With r²SCAN+rVV10, we obtain for SnTe [Pnma] a rate of change of the top mode's frequency with pressure of -0.2 cm-1/GPa, a Grüneisen parameter of the highest-frequency mode of 0.00, a minimum mode Grüneisen parameter for frequencies at or above 50 cm-1 of -1.8 and a modulus of volume elasticity of 24 GPa. Experimentally, SnTe (cubic, Fm-3m) has a bulk modulus of 43.5 GPa (300 K).

Calculations on CaAl12Si4O27 [P-3] with DFT-r2SCAN yield a rate of change of the top mode's frequency with pressure of 3.9 cm-1/GPa, a Grüneisen parameter of the highest-frequency mode of 0.88, a minimum mode Grüneisen parameter for frequencies at or above 50 cm-1 of 0.68 and a modulus of volume elasticity of 225 GPa.

Calculations on BaTa2O6 [Pbam] with DFT-r2SCAN yield a rate of change of the top mode's frequency with pressure of 2.8 cm-1/GPa, a Grüneisen parameter of the highest-frequency mode of 0.42, a minimum mode Grüneisen parameter for frequencies at or above 50 cm-1 of -0.81 and a modulus of volume elasticity of 125 GPa.

With DFT-r2SCAN, we obtain for D022 VPd3 [I4/mmm] a rate of change of the top mode's frequency with pressure of 2.7 cm-1/GPa, a Grüneisen parameter of the highest-frequency mode of 2.31, a minimum mode Grüneisen parameter for frequencies at or above 50 cm-1 of 2.2 and a modulus of volume elasticity of 183 GPa. As measured, VPd3 (alloy, Fm-3m) has a bulk modulus of 179.7 GPa (ultrasonic sound velocities at 10 MHz).

With DFT-r2SCAN, we obtain for CuAu3 [Pm-3m] a rate of change of the top mode's frequency with pressure of 3.0 cm-1/GPa, a Grüneisen parameter of the highest-frequency mode of 2.90, a minimum mode Grüneisen parameter for frequencies at or above 50 cm-1 of 2.9 and a modulus of volume elasticity of 155 GPa.

Calculations on TaSe3 [P21/m] with r²SCAN+rVV10 yield a rate of change of the top mode's frequency with pressure of 2.5 cm-1/GPa, a Grüneisen parameter of the highest-frequency mode of 0.38, a minimum mode Grüneisen parameter for frequencies at or above 50 cm-1 of 0.18 and a modulus of volume elasticity of 40 GPa.

With DFT-r2SCAN, we obtain for OsTe2 [Pa-3] a rate of change of the top mode's frequency with pressure of 2.2 cm-1/GPa, a Grüneisen parameter of the highest-frequency mode of 1.50, a minimum mode Grüneisen parameter for frequencies at or above 50 cm-1 of 0.8 and a modulus of volume elasticity of 139 GPa.

With DFT-r2SCAN, we obtain for pyrite-type NiSe2 [Pa-3] a rate of change of the top mode's frequency with pressure of 1.2 cm-1/GPa, a Grüneisen parameter of the highest-frequency mode of 0.35, a minimum mode Grüneisen parameter for frequencies at or above 50 cm-1 of 0.04 and a modulus of volume elasticity of 77 GPa.

With r²SCAN+U, we obtain for BiMnSbO6 [P-31c] a rate of change of the top mode's frequency with pressure of 4.5 cm-1/GPa, a Grüneisen parameter of the highest-frequency mode of 0.98, a minimum mode Grüneisen parameter for frequencies at or above 50 cm-1 of -0.82 and a modulus of volume elasticity of 149 GPa.

With r²SCAN+rVV10, we obtain for ordered InSb0.5As0.5 [P-4m2] a rate of change of the top mode's frequency with pressure of 6.3 cm-1/GPa, a Grüneisen parameter of the highest-frequency mode of 1.63, a minimum mode Grüneisen parameter for frequencies at or above 50 cm-1 of 1.1 and a modulus of volume elasticity of 52 GPa.

With DFT-r2SCAN, we obtain for pyrochlore Lu2Ti2O7 [Fd-3m] a rate of change of the top mode's frequency with pressure of 4.6 cm-1/GPa, a Grüneisen parameter of the highest-frequency mode of 1.21, a minimum mode Grüneisen parameter for frequencies at or above 50 cm-1 of 0.02 and a modulus of volume elasticity of 211 GPa.

Calculations on pyrochlore Ca2Ta2O7 with DFT-r2SCAN yield a rate of change of the top mode's frequency with pressure of 5.7 cm-1/GPa, a Grüneisen parameter of the highest-frequency mode of 1.03, a minimum mode Grüneisen parameter for frequencies at or above 50 cm-1 of -0.83 and a modulus of volume elasticity of 164 GPa.

With DFT-r2SCAN, we obtain for La2Ni2In [P4/mbm] a rate of change of the top mode's frequency with pressure of 1.9 cm-1/GPa, a Grüneisen parameter of the highest-frequency mode of 0.90, a minimum mode Grüneisen parameter for frequencies at or above 50 cm-1 of 0.4 and a modulus of volume elasticity of 67 GPa.

With r²SCAN+rVV10, we obtain for AgMg2GaSe4 [I-42m] a rate of change of the top mode's frequency with pressure of 9.2 cm-1/GPa, a Grüneisen parameter of the highest-frequency mode of 1.75, a minimum mode Grüneisen parameter for frequencies at or above 50 cm-1 of -1.0 and a modulus of volume elasticity of 55 GPa.

With DFT-r2SCAN, we obtain for α-BaAlF5 a rate of change of the top mode's frequency with pressure of 7.2 cm-1/GPa, a Grüneisen parameter of the highest-frequency mode of 0.43 and a modulus of volume elasticity of 43 GPa.

Calculations on Sc4Bi3Te [Cmmm] with r²SCAN+rVV10 yield a rate of change of the top mode's frequency with pressure of 4.7 cm-1/GPa, a Grüneisen parameter of the highest-frequency mode of 1.37, a minimum mode Grüneisen parameter for frequencies at or above 50 cm-1 of -0.5 and a modulus of volume elasticity of 67 GPa.

With DFT-r2SCAN, we obtain for TiSe [Pnma] a rate of change of the top mode's frequency with pressure of 3.3 cm-1/GPa, a Grüneisen parameter of the highest-frequency mode of 1.22 and a modulus of volume elasticity of 106 GPa.

Calculations on monoclinic Nb6C5 [C2/m] with DFT-r2SCAN yield a rate of change of the top mode's frequency with pressure of 1.5 cm-1/GPa, a Grüneisen parameter of the highest-frequency mode of 0.54, a minimum mode Grüneisen parameter for frequencies at or above 50 cm-1 of 0.54 and a modulus of volume elasticity of 248 GPa.

Calculations on Gd3InN [Pm-3m] with DFT-r2SCAN yield a rate of change of the top mode's frequency with pressure of 8.6 cm-1/GPa, a Grüneisen parameter of the highest-frequency mode of 2.21, a minimum mode Grüneisen parameter for frequencies at or above 50 cm-1 of 0.6 and a modulus of volume elasticity of 85 GPa.

Calculations on quadruple perovskite NaCu3Ru4O12 with DFT-r2SCAN yield a rate of change of the top mode's frequency with pressure of 5.2 cm-1/GPa, a Grüneisen parameter of the highest-frequency mode of 2.00, a minimum mode Grüneisen parameter for frequencies at or above 50 cm-1 of -1.37 and a modulus of volume elasticity of 237 GPa.

Calculations on BeSiAsP [Cc] with DFT-r2SCAN yield a rate of change of the top mode's frequency with pressure of 9.2 cm-1/GPa, a Grüneisen parameter of the highest-frequency mode of 1.44, a minimum mode Grüneisen parameter for frequencies at or above 50 cm-1 of -0.4 and a modulus of volume elasticity of 92 GPa.

Calculations on La3Re2O10 [C2/m] with DFT-r2SCAN yield a rate of change of the top mode's frequency with pressure of 3.7 cm-1/GPa, a Grüneisen parameter of the highest-frequency mode of 0.59, a minimum mode Grüneisen parameter for frequencies at or above 50 cm-1 of 0.3 and a modulus of volume elasticity of 128 GPa.

With DFT-r2SCAN, we obtain for hexagonal Pd2Si a rate of change of the top mode's frequency with pressure of 4.5 cm-1/GPa, a Grüneisen parameter of the highest-frequency mode of 2.37, a minimum mode Grüneisen parameter for frequencies at or above 50 cm-1 of 1.7 and a modulus of volume elasticity of 189 GPa.

With DFT-r2SCAN, we obtain for high-temperature BaSiO3 a rate of change of the top mode's frequency with pressure of 2.4 cm-1/GPa, a Grüneisen parameter of the highest-frequency mode of 0.14, a minimum mode Grüneisen parameter for frequencies at or above 50 cm-1 of -0.8 and a modulus of volume elasticity of 60 GPa.

Calculations on Y4C7 [P21/c] with DFT-r2SCAN yield a rate of change of the top mode's frequency with pressure of 4.9 cm-1/GPa, a Grüneisen parameter of the highest-frequency mode of 0.32, a minimum mode Grüneisen parameter for frequencies at or above 50 cm-1 of -0.4 and a modulus of volume elasticity of 120 GPa.

With r²SCAN+rVV10, we obtain for Sb2OSeS [C2/m] a rate of change of the top mode's frequency with pressure of 5.9 cm-1/GPa, a Grüneisen parameter of the highest-frequency mode of 0.26, a minimum mode Grüneisen parameter for frequencies at or above 50 cm-1 of -0.3 and a modulus of volume elasticity of 27 GPa.

With DFT-r2SCAN, we obtain for YMgIn [P-62m] a rate of change of the top mode's frequency with pressure of 7.4 cm-1/GPa, a Grüneisen parameter of the highest-frequency mode of 1.55, a minimum mode Grüneisen parameter for frequencies at or above 50 cm-1 of 1.1 and a modulus of volume elasticity of 58 GPa.

With r²SCAN+rVV10, we obtain for 1T-TaS2 a rate of change of the top mode's frequency with pressure of 5.0 cm-1/GPa, a Grüneisen parameter of the highest-frequency mode of 0.49, a minimum mode Grüneisen parameter for frequencies at or above 50 cm-1 of 0.27 and a modulus of volume elasticity of 38 GPa.

Calculations on PtSi2 [Pnnm] with DFT-r2SCAN yield a rate of change of the top mode's frequency with pressure of 4.2 cm-1/GPa, a Grüneisen parameter of the highest-frequency mode of 1.42, a minimum mode Grüneisen parameter for frequencies at or above 50 cm-1 of -1.0 and a modulus of volume elasticity of 154 GPa.

With DFT-r2SCAN, we obtain for MoN [Pnma] a rate of change of the top mode's frequency with pressure of 3.1 cm-1/GPa, a Grüneisen parameter of the highest-frequency mode of 1.64, a minimum mode Grüneisen parameter for frequencies at or above 50 cm-1 of -0.07 and a modulus of volume elasticity of 345 GPa. In the lab, MoN (P63mc) shows a bulk modulus of 360 GPa (polycrystal, ultrasonic velocities).

Calculations on Ag2HgSiS4 [I-42m] with DFT-r2SCAN yield a rate of change of the top mode's frequency with pressure of 8.9 cm-1/GPa, a Grüneisen parameter of the highest-frequency mode of 1.11, a minimum mode Grüneisen parameter for frequencies at or above 50 cm-1 of 0.0 and a modulus of volume elasticity of 63 GPa.

With r²SCAN+rVV10, we obtain for CdAlSbS [R3m] a rate of change of the top mode's frequency with pressure of 7.5 cm-1/GPa, a Grüneisen parameter of the highest-frequency mode of 1.04, a minimum mode Grüneisen parameter for frequencies at or above 50 cm-1 of 0.7 and a modulus of volume elasticity of 58 GPa.